Calculated properties

Q: What does r2SCAN give for the (0001) surface of hexagonal diamond (carbon) (6.2 Å film with H-terminated surfaces)?
A: The EA is 0.53 eV.

Task: estimate the HSEsol result for the (0 1 0) surface of orthorhombic distrontium silicide (thickness t = 10.3 Å).
Answer: EA 2.33 eV

Task: estimate the PW91 result for the (11-20) surface of AlInN3Sc (space group P3m1) (thickness t = 7.9 Å).
Answer: EA 3.59 eV

Task: estimate the PBE result for a film with its surfaces parallel to the (100) planes of hafnium oxide (approx. thickness 10 Å, Se instead of the outermost O).
Answer: EA 4.75 eV

Q: What does PBE+D3 give for a 2D sheet of CdCl2-type cadmium bromide (N = 2 layers)?
A: The EA is 4.19 eV.

Task: estimate the LDA result for the (0 1 0) surface of AlGa2N3 (space group Immm) (thickness t = 8.3 Å).
Answer: EA 4.03 eV

Task: estimate the PBE result for the (11-20) surface of CdPbSeTe (space group R3m) (thickness t = 4.4 Å).
Answer: EA 3.22 eV

Q: What does r2SCAN give for the (0 1 0) surface of As6GaIn5 (space group Cm) (thickness t = 6.5 Å)?
A: The EA is 4.28 eV.

Q: What does PBE give for the (11-20) surface of ordered Ge0.25Si0.75 (space group P3m1) (7.8 Å film with H-terminated surfaces)?
A: The EA is 3.16 eV.

Task: estimate the HSE06@PBE result for a 2D sheet of BiSb5Se3Te6 (space group Cm) (N = 2 layers).
Answer: EA 4.28 eV

Measurements on SiO2 (amorphous) find an electron affinity of 0.9 eV (300 K, approximate).
Task: estimate the r2SCAN result for the (0001) surface of α-quartz SiO2 (space group P3221) (5.5 Å film).
Answer: EA 4.47 eV

Q: What does PBEsol give for the (0 1 0) surface of ordered Sc0.6In0.4N (space group Immm) (thickness t = 6.8 Å)?
A: The EA is 2.83 eV.

Q: What does PBE+D3 give for the (11-20) surface of AlGaInN3 (space group P3m1) (thickness t = 9.9 Å)?
A: The EA is 4.36 eV.

Q: What does r2SCAN+rVV10 give for a sheet of rhombohedral BiI3 (space group R-3) (3 layers)?
A: The EA is 3.91 eV.

Task: estimate the rVV10 result for a 2D sheet of Ge2InS5Sb (space group P3m1) (N = 2 layers) (remark: doubtful).
Answer: EA 4.80 eV

Q: What does PBE+D3(BJ) give for a 2D sheet of molybdenum sulfide selenide (space group C2/m) (N = 2 layers)?
A: The EA is 4.10 eV.

In experiments on the (110) surface of GaP (F-43m), the electron affinity is 3.74 eV ((110) face, photoemission ionisation energy less the band gap).
Q: What does PBE give for the (1 1 0) surface of gallium phosphide (thickness t = 7.8 Å)?
A: The EA is 4.08 eV.

Q: What does r2SCAN give for the (1 1 0) surface of ClCsFRb (space group P4mm) (thickness t = 12.6 Å)?
A: The EA is 0.76 eV.

Q: What does LDA give for a 2D sheet of ordered GeS0.25Te0.5Se0.25?
A: The EA is 3.56 eV.

Q: What does HSE06@PBE give for a sheet of Pt4Se3STe4 (remark: doubtful)?
A: The EA is 4.54 eV.

Task: estimate the HSE06@PBE result for the (0 0 1) surface of GeSi2 (space group C2/c) (6.5 Å film with H-terminated surfaces).
Answer: EA 3.33 eV

Task: estimate the PBE result for the (0 1 0) surface of yttrium niobate (space group Imm2) (thickness t = 9.9 Å).
Answer: EA 3.24 eV

Task: estimate the r2SCAN result for the (100) surface of Au4NI (space group I-4m2) (3.6 Å film).
Answer: EA 4.33 eV

Measurements on the (100) surface of Ga2O3 (C2/m) find an electron affinity of 4 eV (single crystal, (100) face, photoemission spectroscopy).
Q: What does PBE+D3 give for the (1 0 0) surface of beta-gallium oxide (space group C2/m) (thickness t = 6.0 Å)?
A: The EA is 4.84 eV.